DFT-LDA run on MgZnO2 [P4/mmm], +0.5% uniaxial strain along [110] finished: atomic volume = 9 Å³/atom
WC run on La3Sb2Te [P-3m1], on the lattice of Y3Sb2Te finished: electronic density of states near the Fermi level (within about 0.2 eV) = 0.337 states/eV per atom
r2SCAN+SOC run on YZr₃ [P6₃/mmc] finished: electronic density of states near the Fermi level (within about 0.2 eV) = 0.822 states/eV per atom
r2SCAN+D3(BJ)-ATM run on ZnGa₂SiO₆ [P-3m1] finished: atomic volume = 11 Å³/atom
WC run on Cd6Te5Se [P31m] finished: orientationally averaged effective hole mass (harmonic average) = 0.138 m₀
PET-OMat-S (machine-learned potential) run on Ba₅S₄Se [C2/m] finished: atomic volume = 34 Å³/atom
r2SCAN+D3(BJ) run on 1T-SnSe2 [P-3m1], +1.12% shear strain between [11-20] and [0001] finished: energy difference ΔE with respect to the unstrained lattice = 0.093 meV atom⁻¹, shear component of the stress tensor = 0.100 GPa
r2SCAN+rVV10 run on GaAl3N3Sb [P3m1] (remark: without LO-TO splitting) finished: highest optical phonon frequency at Γ = 786 cm^-1
HSE06 hybrid DFT run on MgNiGa [I4mm] finished: incompressibility = 83 GPa
PET-OMat-S (machine-learned potential) run on In2Al2P3As [R3m] finished: atomic volume = 24 Å³/atom
DFT-LDA run on SnHf₃O₈ [Immm] (remark: doubtful: it includes the strain energy of another functional's geometry) finished: ΔEf = -3.4 eV/atom
SevenNet-l3i5 (machine-learned potential) run on Mn₂CoGa [F-43m], (001) biaxial strain, ε = +3.6% (remark: without LO-TO splitting) finished: highest optical phonon frequency at Γ = 213 cm^-1
HSE06 hybrid DFT run on HgTe [P4₂/mnm] (remark: doubtful: it includes the strain energy of another functional's geometry) finished: ΔEf = -0.2 eV/atom [experiment: HgTe (F-43m): formation enthalpy -7.6 kcal/mol, or -0.165 eV/atom (298 K)]
r2SCAN meta-GGA run on Ca₃MgPNI₂ [Pm] finished: calculated min. direct gap = 2.180 eV
vdW-DF-C09 run on LaTiN2 [P4/mmm] finished: electronic density of states near the Fermi level (within about 0.2 eV) = 0.504 states/eV per atom, Fermi-surface average of vF = 2.746 10⁵ m/s
GGA-PBEsol run on RbHI₂ [I4/mcm], at the lattice parameters of CsHI₂ finished: softest optical mode frequency at q = 0 (negative if unstable) = 21.45 cm^-1, mean clamped-ion dielectric constant = 3.231, directionally averaged long-wavelength refractive index = 1.797, optical birefringence (extraordinary minus ordinary) = -0.267
rigid-ion Morse (force field) run on ZrGeO₄ [Pmn2₁] finished: atomic volume = 11 Å³/atom [experiment: ZrGeO4 (I41/a): volume 10.41 Å³/atom (diffraction)]
HSE06 hybrid DFT run on In₂Ga₃As₂Sb₃ [R3m], (10-10) biaxial strain, ε = -0.5% finished: calculated band gap Eg = 0.0 eV
r2SCAN+D3(BJ) run on alpha-HgS, (11-20) biaxial strain, ε = -1.6% finished: energy difference ΔE with respect to the unstrained lattice = 2.081 meV atom⁻¹, mean biaxial stress (tension positive) = -0.888 GPa
MACE-MPA-0 (machine-learned potential) run on Rb₂LiInBr₂Cl₄ [P-1] (remark: without LO-TO splitting) finished: highest optical phonon frequency at Γ = 313 cm^-1
PET-OMat-S+D3(BJ) (machine-learned potential) run on coesite (SiO₂) [C2/c] finished: atomic volume = 12 Å³/atom [experiment: volume 11.38 Å³/atom (diffraction)]
HSE06 hybrid DFT run on Zn₂GeSiN₄ [I-42m] finished: average electron effective mass = 0.28 m₀
r2SCAN meta-GGA run on Ba2CuAgCd2S5 [Cm], +1.5% biaxial strain in the (001) plane finished: softest optical mode frequency at q = 0 (negative if unstable) = 42.82 cm^-1
r2SCAN meta-GGA run on TiZr₂Al [I4/mmm] finished: electronic density of states near the Fermi level (within about 0.2 eV) = 0.891 states/eV per atom, Fermi-surface average of vF = 3.103 10⁵ m/s, intraband plasma frequency ωp (isotropic average) = 3.758 eV, basal-plane Drude plasma energy ħω_p = 4.214 eV, Drude ħω_p (c-axis component) = 2.618 eV, orientationally averaged ρλ figure of merit = 13.25 10⁻¹⁶ Ω m²